Calculated properties

| Crystal | Symmetry | Case | experiment | Theory | Remark | Result |
|---|---|---|---|---|---|---|
| PbPO2Br | I4mm | - | - | r2SCAN | - | ΔE_f -0.98 eV/atom |
| MnNi7 | Fm-3m, No. 225 | -2.25% equibiaxial strain in (001) | - | HSE06 | - | V/N 11.1 Å3/atom |
| PtNi | R-3m, No. 166 | +1% equibiaxial strain in (11-20) | unstrained Ni0.5Pt0.5 (alloy, Fm-3m): saturation moment per atom 0.22 μB (average moment per atom) | GAM | - | net spin moment 0.54 μB per atom |
| rock-salt stannous telluride | - | - | volume 31.11 Å³/atom (diffraction) | LDA | - | V/N 30.3 Å3/atom |
| CdGa4P4S | R3m, No. 160 | - | - | DD-PBE0 | - | calculated direct gap E_g,dir 2.171 eV |
| barium cuprate (BaCuO2) | Cmcm, No. 63 | - | - | HSE06 | - | ΔE_f -1.61 eV/atom |
| beta-InSe | P63/mmc | - | highest zone-centre phonon 227 cm⁻¹ (micro-Raman at room temperature) | rVV10 | without LO-TO splitting | highest-frequency Γ mode without LO–TO splitting 211 1/cm |
| OsIn3 | P42/mnm, No. 136 | - | - | PBEsol | - | single-crystal elastic constant C33 138.7 GPa; single-crystal elastic constant C44 72.33 GPa; VRH Poisson's ratio 0.265; longitudinal wave velocity of the polycrystalline aggregate 4.317 km s⁻¹; v_t (polycrystal) 2.441 km s⁻¹; elastic Debye temperature θ_D 287.0 K |
| AgNi2Co3 | P4/mmm | - | - | HSE06 | - | net spin moment 1.28 μB per atom |
| Hf4Ni4AlGaSb2 | I-4, No. 82 | - | - | HSE06 | - | ΔE_f -0.75 eV/atom |
| SrAg5 | F-43m, No. 216 | pressure: 1.5 GPa | - | LDA | - | density of electronic states g(E) within roughly 0.2 eV on either side of the Fermi level 0.503 states/eV per atom |
| Fe2PtPd | P4/mmm, No. 123 | +2.4% biaxial (001) strain at constant perpendicular cell length | - | HSE06 | without LO-TO splitting | highest-frequency Γ mode without LO–TO splitting 210 1/cm |
| HfZr2S2Se2Te2 | Cm, No. 8 | +2.4% equibiaxial strain in (001) | - | r²SCAN+D3(BJ) | - | first-shell S bond distance (max.) 2.599 angstrom; out-of-plane strain normal to (001) -1.125 % |
| NbCu2Al3 | P4/mmm, No. 123 | - | - | PBEsol | - | incompressibility 140 GPa |
| Cu2ZnCl4 | P-42m | - | - | AM05 | - | lowest optical-branch frequency at the BZ center (negative for an imaginary mode) 48.92 1/cm |
| Ru2Al3 | I4/mmm, No. 139 | +2% strain along the [100] axis, no transverse cell relaxation | - | PBEsol | - | calculated VBM–CBM gap 0.00 eV |
| Cd3BiClI2 | Pm | - | - | MACE-MPA-0 (machine-learned potential) | doubtful: it relaxed to a cell whose proportions differ from the given one's by over 8% | incompressibility 13 GPa |
| Sn2GeSi5 | P3m1, No. 156 | - | - | TPSS | - | ΔE_f 0.16 eV/atom |
| Mg3AlGaSe6 | R3m, No. 160 | [1-100] axis strained uniaxially by +3% | - | r²SCAN+D3(BJ) | without LO-TO splitting | highest-frequency Γ mode without LO–TO splitting 366 1/cm |
| MgLu2Zn | Fm-3m, No. 225 | - | - | PBEsol | - | elastic Debye temperature θ_D 230.7 K |
| Ta10MoW | C2/m | +1.5% biaxial strain in the (001) plane | - | EAM (force field) | - | E_strain 7.785 meV atom⁻¹; mean in-plane stress (negative in compression) 4.674 GPa |
| MgZnTh2N4 | Pmm2 | - | - | revM11 | - | calculated direct gap E_g,dir 6.299 eV |
| Rb2Ag2SeTe | P-6m2, No. 187 | - | - | MACE-MPA-0 (machine-learned potential) | - | ΔE_f -0.68 eV/atom |
| AlGaS2 | Cm, No. 8 | - | - | r²SCAN+D3(BJ) | - | mass density 3.046 g cm⁻³; mean NN distance 2.307 angstrom; cell parameter a 16.05 angstrom; cell parameter along the b axis 3.585 angstrom; c 9.465 angstrom; ∠(a, c) of the conventional cell 105.0 ° |
| CoPt2 | Immm | - | - | PBEsol | - | density of electronic states g(E) within roughly 0.2 eV on either side of the Fermi level 0.983 states/eV per atom; mean Fermi velocity ⟨v_F⟩ 3.779 10⁵ m/s; near-E_F spin polarization -36.74 %; highest spin moment of any atom 1.945 μB |
| InSiS3 | P-31m, No. 162 | - | - | SevenNet-l3i5+D3(BJ) (machine-learned potential) | - | single-crystal elastic constant C44 8.65 GPa; highest zone-center phonon frequency of the computed cell 581.8 1/cm; VRH Poisson's ratio 0.275 |
| LiCuHgPbTe4 | I-4, No. 82 | - | - | PET-MAD-S 1.6 (machine-learned potential) | - | ΔE_f -0.35 eV/atom |
| CaCdO2 | Pnma, No. 62 | - | - | r2SCAN | - | lowest optical-branch frequency at the BZ center (negative for an imaginary mode) -42.13 1/cm; orientationally averaged electronic relative permittivity ε_r,∞ 4.560; n_avg (long-wavelength limit, mean over directions) 2.135 |
| Sc2ZrGaC | P4/mmm, No. 123 | lattice parameters set to Sc2TiGaC values | - | PBEsol | - | density of electronic states g(E) within roughly 0.2 eV on either side of the Fermi level 0.381 states/eV per atom |
| YTaAs | I4/mmm | +2.25% biaxial strain in the (001) plane | - | PBEsol | - | lowest optical-branch frequency at the BZ center (negative for an imaginary mode) 116.7 1/cm |
| Zr2WGe2Si4 | C222, No. 21 | - | - | PBEsol | - | elastic Debye temperature θ_D 531.1 K |
| Ga5N4P | Imm2 | - | - | PET-OMat-S (machine-learned potential) | - | V/N 13.3 Å3/atom |